Calculated properties

GaAlN$_{2}$ [Pmn2$_{1}$, No. 31], (100) face, 4.8 Å slab | DFT (LDA) | IP 5.75 eV
H$_{2}$CdO$_{2}$ [P$\bar{3}$m1, No. 164], two-dimensional structure, 4-layer | PBE+D3(BJ) | IP 4.30 eV
MoSSe [Pnma, No. 62], two-dimensional structure, 1L | r2SCAN+D3(BJ) | IP 5.80 eV
Li$_{2}$Te, (111)-oriented film, thickness ~11 Å, In replacing the outermost Li atoms | DFT (LDA) | IP 4.61 eV
diamond cubic Si [Fd$\bar{3}$m, No. 227], (001) face, 9.5 Å slab, dangling bonds saturated with H | DFT-PBEsol | IP 5.06 eV
BiI3 [P-31m], sheet, 1 layer | DFT (LDA) | IP 6.67 eV; vs lab value: BiI3 (R-3): ionisation energy 6 eV (film, ultraviolet photoelectron spectroscopy)
Ge$_{5}$STe$_{4}$ [Cm, No. 8], (010) face, 8.3 Å slab | revPBE | IP 4.72 eV
HfPtS$_{2}$Se$_{2}$ [Pm, No. 6], two-dimensional structure, 2-layer | r2SCAN+D3(BJ) (remark: doubtful) | IP 6.07 eV
α-quartz GeO$_{2}$ [P3$_{2}$21, No. 154], (0001) face, 11.3 Å slab | DFT-PBE | IP 8.17 eV
CuCl, (110)-oriented film, with a thickness of about 9 Å | WC | IP 5.21 eV
In$_{5}$GaTe$_{3}$Se$_{3}$, two-dimensional structure | DFT (LDA) (remark: doubtful) | IP 5.78 eV
α-quartz-type BeF$_{2}$, (0001) face, 10.4 Å slab | DFT (r2SCAN) | IP 10.16 eV
GaAlNP [R3m, No. 160], (11$\bar{2}$0) face, 7.1 Å slab | DFT-PBE | IP 5.40 eV
SnGeTeSe, two-dimensional structure | hybrid DFT (HSE06) (remark: doubtful) | IP 4.86 eV
SnGeS$_{2}$ [Pmc2$_{1}$, No. 26], two-dimensional structure, 3-layer | DFT (LDA) (remark: doubtful) | IP 4.18 eV
wurtzite-derived ZnSiN$_{2}$, (100) face, 5.2 Å slab | DFT-PBEsol | IP 5.60 eV